DFT results

GFN1-xTB (tight binding) gives Ga<sub>2</sub>AlPAs<sub>2</sub> (Pm, no. 6) ((001) plane strained biaxially by -1%) an average volume per atom of 22.4 A^3/atom.

r²SCAN predicts that Sr2HfNbO6 (P4/mmm) has an average volume per atom of 13.6 A^3/atom.

r2SCAN+rVV10 predicts that InAgO (P4/mmm) has an average volume per atom of 17.1 A^3/atom.

GFN1-xTB (tight binding) predicts that C<sub>3</sub>Si (P-4m2, no. 115) ((001) plane strained biaxially by +1%) has an average volume per atom of 8.3 A^3/atom.

PET-OMat-S (machine-learned potential) gives Li<sub>2</sub>MnCoP<sub>2</sub> (P-4m2, no. 115) an average volume per atom of 13.4 A^3/atom.

PET-OMAD-S+D3(BJ) (machine-learned potential) predicts that moschelite (mercurous iodide) (I4/mmm, no. 139) has an average volume per atom of 31.3 A^3/atom. When HgI (I4/mmm) is measured, the volume is 35.39 Å³/atom (diffraction).

PET-OMAD-S (machine-learned potential) predicts that ZrSiC2 (P63mc) (-0.75% biaxial strain in the (0001) plane) has an average volume per atom of 13.1 A^3/atom.

GGA-PBE predicts that CdZn<sub>5</sub>S<sub>5</sub>Se (P3m1, no. 156) ((11-20) plane strained biaxially by -1%) has an average volume per atom of 21.4 A^3/atom.